DFT results

Q: What does DFT-PBEsol give for Heusler AlNi2Hf?
A: The density of states within about 0.2 eV of the Fermi level is 0.711 states/eV per atom, the mean Fermi velocity is 3.928 10⁵ m/s, the shear modulus (Hill average) is 52.82 GPa, the Young's modulus (Hill average) is 144.0 GPa, the elastic constant C11 is 237.8 GPa and the elastic constant C12 is 143.3 GPa.

Q: What does DFT-r2SCAN give for NbTi2HfN4 [P-6m2, #187]?
A: The density of states within about 0.2 eV of the Fermi level is 0.414 states/eV per atom, the shear modulus (Hill average) is 160.1 GPa, the Young's modulus (Hill average) is 405.9 GPa, the elastic constant C11 is 560.7 GPa, the elastic constant C12 is 163.8 GPa and the elastic constant C13 is 138.8 GPa.

Q: What does MS2 give for Cr3Si-type V3Ge?
A: The density of states within about 0.2 eV of the Fermi level is 1.321 states/eV per atom.

Task: estimate the DFT-r2SCAN result for AgZn [Fd-3m] (on the lattice of LiZn).
Answer: density of states within about 0.2 eV of the Fermi level 0.220 states/eV per atom and mean Fermi velocity 15.25 10⁵ m/s

Q: What does PW91 give for ordered Ta0.5Nb0.5 [Pm-3m, #221] (in the unit cell of TaMo)?
A: The density of states within about 0.2 eV of the Fermi level is 1.386 states/eV per atom, the mean Fermi velocity is 5.636 10⁵ m/s, the Drude plasma energy (mean over directions) is 9.632 eV and the resistivity times mean free path, ρλ (mean over directions) is 3.823 10⁻¹⁶ Ω m².

Task: estimate the DFT-r2SCAN result for Ti4CN3 [Pm-3m, #221].
Answer: density of states within about 0.2 eV of the Fermi level 0.352 states/eV per atom

Q: What does r²SCAN+D3(BJ)-ATM give for NbSiC2 [P3m1, #156] (remark: doubtful: the average over energy may be far from the value at the Fermi level itself, and can even change the other way)?
A: The density of states within about 0.2 eV of the Fermi level is 0.322 states/eV per atom.

Q: What does DFT-r2SCAN give for AlCuAgTi [P4mm, #99]?
A: The density of states within about 0.2 eV of the Fermi level is 0.617 states/eV per atom and the mean Fermi velocity is 3.972 10⁵ m/s.

Task: estimate the DFT-PBEsol result for tetragonal CrB.
Answer: density of states within about 0.2 eV of the Fermi level 0.526 states/eV per atom, shear modulus (Hill average) 244.3 GPa, Young's modulus (Hill average) 585.1 GPa, elastic constant C11 593.9 GPa, elastic constant C12 199.2 GPa and elastic constant C13 161.5 GPa

Q: What does DFT-PBE give for rock-salt ZrN [Fm-3m]?
A: The density of states within about 0.2 eV of the Fermi level is 0.339 states/eV per atom, the mean Fermi velocity is 10.06 10⁵ m/s, the Drude plasma energy (mean over directions) is 8.711 eV and the resistivity times mean free path, ρλ (mean over directions) is 6.684 10⁻¹⁶ Ω m².
In the lab, ZrN (Fm-3m) shows a plasma energy of 8.07 eV (film, 295 K, Drude-Lorentz fit to published optical spectra).

Task: estimate the PBE+rVV10L result for WTiHfC2 [R3m, #160].
Answer: density of states within about 0.2 eV of the Fermi level 0.321 states/eV per atom

Q: What does DFT-PBEsol give for cubic ReO3 [Pm-3m] (at 10 GPa) (remark: doubtful)?
A: The density of states within about 0.2 eV of the Fermi level is 0.207 states/eV per atom.

Q: What does PW91 give for SiSn [R-3m]?
A: The density of states within about 0.2 eV of the Fermi level is 0.238 states/eV per atom and the mean Fermi velocity is 4.386 10⁵ m/s.

Q: What does DFT-r2SCAN give for delafossite CoPtO2 (remark: doubtful)?
A: The density of states within about 0.2 eV of the Fermi level is 0.113 states/eV per atom.

Q: What does rSCAN give for body-centered cubic Rb?
A: The density of states within about 0.2 eV of the Fermi level is 0.875 states/eV per atom and the mean Fermi velocity is 7.689 10⁵ m/s.

Q: What does DFT-PBE give for B11 TiAu [P4/nmm]?
A: The density of states within about 0.2 eV of the Fermi level is 0.545 states/eV per atom and the mean Fermi velocity is 4.121 10⁵ m/s.

Task: estimate the DFT (LDA) result for AuCu2In [P-3m1] (remark: doubtful).
Answer: density of states within about 0.2 eV of the Fermi level 0.369 states/eV per atom and mean Fermi velocity 7.270 10⁵ m/s

Task: estimate the DFT-PBE result for gamma-TiCu [P4/nmm] (-3.6% biaxial strain in the (110) plane, other dimensions held).
Answer: density of states within about 0.2 eV of the Fermi level 0.570 states/eV per atom, mean Fermi velocity 3.994 10⁵ m/s, energy relative to the unstrained cell 43.85 meV/atom and mean in-plane stress, positive in tension -13.87 GPa

Q: What does DFT-PBEsol give for W2Mo [P-3m1]?
A: The density of states within about 0.2 eV of the Fermi level is 0.499 states/eV per atom, the mean Fermi velocity is 7.943 10⁵ m/s, the Drude plasma energy (mean over directions) is 7.987 eV, the Drude plasma energy (in the basal plane) is 7.926 eV, the Drude plasma energy (along c) is 8.110 eV and the resistivity times mean free path, ρλ (mean over directions) is 7.272 10⁻¹⁶ Ω m².

Task: estimate the DFT-r2SCAN result for shandite Sn2Ni3S2 ((0001) in-plane biaxial strain of +0.75%).
Answer: density of states within about 0.2 eV of the Fermi level 0.433 states/eV per atom, energy relative to the unstrained cell 0.741 meV/atom and mean in-plane stress, positive in tension 0.965 GPa

Q: What does DFT-PBE give for Li3Au [Fm-3m]?
A: The density of states within about 0.2 eV of the Fermi level is 0.332 states/eV per atom and the mean Fermi velocity is 7.233 10⁵ m/s.

Task: estimate the LDA (VWN) result for WTaSi4 [Cmmm, #65].
Answer: density of states within about 0.2 eV of the Fermi level 0.237 states/eV per atom

Q: What does DFT-r2SCAN give for Pt2Sc [Fd-3m, #227] (in the unit cell of ScNi2)?
A: The density of states within about 0.2 eV of the Fermi level is 0.701 states/eV per atom.

Q: What does DFT-PBEsol give for SnIn2Au [P-6m2, #187]?
A: The density of states within about 0.2 eV of the Fermi level is 0.401 states/eV per atom, the Drude plasma energy (mean over directions) is 8.101 eV, the Drude plasma energy (in the basal plane) is 7.950 eV, the Drude plasma energy (along c) is 8.395 eV, the resistivity times mean free path, ρλ (mean over directions) is 9.623 10⁻¹⁶ Ω m² and the resistivity times mean free path, ρλ (in the basal plane) is 10.03 10⁻¹⁶ Ω m².

Task: estimate the AM05 result for Nb3W5 [R32, #155].
Answer: density of states within about 0.2 eV of the Fermi level 0.774 states/eV per atom

Task: estimate the LDA (VWN) result for TiAl [P63/mmc, #194].
Answer: density of states within about 0.2 eV of the Fermi level 1.191 states/eV per atom and mean Fermi velocity 3.011 10⁵ m/s

Q: What does WC give for WAs [I41md] (on the lattice of NbAs)?
A: The density of states within about 0.2 eV of the Fermi level is 0.696 states/eV per atom and the mean Fermi velocity is 3.825 10⁵ m/s.

Task: estimate the WC result for PtZn [Pm-3m, #221].
Answer: density of states within about 0.2 eV of the Fermi level 0.474 states/eV per atom

Task: estimate the DFT-PBEsol result for OsNb3 [Pm-3n, #223] (in the unit cell of Mo3Os).
Answer: density of states within about 0.2 eV of the Fermi level 0.617 states/eV per atom

Task: estimate the DFT (LDA) result for Pb [Im-3m].
Answer: density of states within about 0.2 eV of the Fermi level 0.563 states/eV per atom and mean Fermi velocity 13.84 10⁵ m/s

Q: What does DFT-PBEsol give for Zn2CaSb2 [P-3m1, #164] (at 1.5 GPa)?
A: The density of states within about 0.2 eV of the Fermi level is 0.048 states/eV per atom.

Task: estimate the DFT-PBE result for C54 TiSi2 (under uniaxial strain of +1.5% in the [010] direction).
Answer: density of states within about 0.2 eV of the Fermi level 0.376 states/eV per atom, energy relative to the unstrained cell 2.836 meV/atom and uniaxial stress, positive in tension 4.323 GPa